With PET-MAD-S 1.6 (machine-learned potential), we obtain for Cd<sub>2</sub>Pb<sub>2</sub>SeS<sub>3</sub> (C2, monoclinic) a mean atomic volume of 24.0 Å3/atom.
Calculations on MgAg<sub>2</sub>Al<sub>2</sub> (C2/m, monoclinic) (at a pressure of 3 GPa) with SCAN+rVV10 yield an electronic density of states near the Fermi level (within about 0.2 eV) of 0.248 states/eV per atom.
With HSE06 hybrid DFT, we obtain for GeSiC (P3m1, trigonal) (-2% uniaxial deformation along [0001]) an electronic density of states near the Fermi level (within about 0.2 eV) of 0.138 states/eV per atom and a longitudinal stress in uniaxial tension (+) or compression (−) of -6.650 GPa.
With HSE06 hybrid DFT, we obtain for rutile GeO2 (P42/mnm) (+1.8% shear strain between [001] and [100]) a calculated energy band gap of 3.82 eV. In the lab, unstrained GeO2 (rutile, P42/mnm) shows a band gap of 4.68 eV (10 K, optical absorption).
Calculations on Ga2SeTe2 (Imm2) (+3% biaxial strain in the (001) plane, other dimensions held) with DFT (PBEsol) yield a calculated energy band gap of 0.87 eV. As measured, unstrained Ga2SeTe2 (defect zincblende, vacancies without long-range order, F-43m) has a band gap of 1.27 eV (optical transmission and reflectance).
With Stillinger-Weber (force field), we obtain for ordered Cd<sub>0.5</sub>Hg<sub>0.5</sub>S (P-4m2, tetragonal) (at a pressure of 4 GPa) a lowest q = 0 optical phonon frequency ν<sub>opt</sub> (minus sign if imaginary) of 60.65 cm⁻¹.
With HSEsol, we obtain for zinc-blende strontium oxide (F-43m, cubic) a calculated energy band gap of 3.74 eV. Experiment gives SrO (Fm-3m) a band gap of 6.0 eV.
With MACE-MPA-0+D3(BJ) (machine-learned potential), we obtain for MgIn<sub>2</sub>SnAs<sub>4</sub> (I-42m, tetragonal) a formation energy of -0.22 eV per atom.